First-principles data

Within WC, Zn3CdS4 (space group P3m1) ((0001) in-plane biaxial strain of +3%) is found to have a calculated smallest direct gap of 1.401 eV. Experimentally, Cd0.25Zn0.75S (alloy, P63mc) has a band gap of 3.2 eV (film, optical absorption).